{"compound": "CoCuRh4O8", "space_group": "F-43m", "system": "-0.75% uniaxial strain along [001]", "method": "PET-OMat-S (machine-learned potential)", "V/N [Å3/atom]": 11.3}
{"compound": "orthorhombic Ag₃Sn", "system": "+1.5% biaxial strain parallel to (001), zero out-of-plane strain", "method": "PET-OMAD-S (machine-learned potential)", "strain energy [meV per atom]": 4.597, "mean in-plane normal stress in the tension-positive convention [GPa]": 2.566}
{"compound": "CuO", "system": "two-dimensional (2D) nanosheet, lattice parameters set to SnO values", "method": "DFT (PBEsol)", "work function Φ [eV]": 4.96}
{"compound": "Al4TeSe2S", "space_group": "P3m1", "method": "DFT-LDA", "remark": "doubtful: it includes the strain energy of another functional's geometry", "E_form [eV atom⁻¹]": -0.62}
{"compound": "hexagonal WSi₂", "space_group": "P6₂22", "method": "DFT (PBEsol)", "remark": "without LO-TO splitting", "maximum zone-center phonon frequency (no LO-TO splitting) [cm^-1]": 425, "expt.": "WSi2 (I4/mmm): highest zone-centre phonon = 450 cm⁻¹ (film, Raman scattering)"}
{"compound": "TiSnSe4", "system": "sheet", "method": "DFT (PBEsol)", "work function Φ [eV]": 5.75}
{"compound": "CsW₂O₆", "space_group": "Fd3̄m", "system": "+3% (001) biaxial strain", "method": "DFT (PBE)", "V/N [Å3/atom]": 16.4}
{"compound": "B₃NPAs", "space_group": "P3m1", "method": "DFT-LDA", "directional harmonic mean hole mass ⟨1/mh*⟩⁻¹ [m_0]": 0.289}
{"compound": "Pb2BiTaO6", "space_group": "Amm2", "method": "DFT (PBE)", "maximum first-shell bond length around tantalum [angstrom]": 1.928}
{"compound": "Ga₇AlN₈", "space_group": "Cm", "method": "HSE06 hybrid DFT", "calculated smallest direct gap [eV]": 3.482}
{"compound": "In₄Al₄NP₇", "space_group": "Cm", "system": "lattice parameters set to Ga₄Al₄NP₇ values", "method": "DFT (PBE)", "remark": "doubtful: the gap is so narrow that the bands may be crossed or inverted", "calculated band-gap energy [eV]": 0.10}
{"compound": "TiV₃O₈", "space_group": "P2/m", "system": "+1% (001) biaxial strain", "method": "r2SCAN meta-GGA", "V/N [Å3/atom]": 10.0}
{"compound": "K2PtCl4", "space_group": "P4/mmm", "method": "PET-OMat-S+D3(BJ) (machine-learned potential)", "E_form [eV atom⁻¹]": -1.57, "expt.": "formation enthalpy = -254.7 kcal/mol (298 K)"}
{"compound": "Pt₇Cu₃", "space_group": "C2", "method": "EAM (force field)", "remark": "without LO-TO splitting", "maximum zone-center phonon frequency (no LO-TO splitting) [cm^-1]": 214}
{"compound": "Lu₃InN₄", "space_group": "I4/mmm", "method": "r2SCAN meta-GGA", "remark": "without LO-TO splitting", "maximum zone-center phonon frequency (no LO-TO splitting) [cm^-1]": 491}
{"compound": "W₃VS₅Se₃", "space_group": "P3m1", "method": "DFT-LDA", "net spin moment [μB/atom]": 0.05}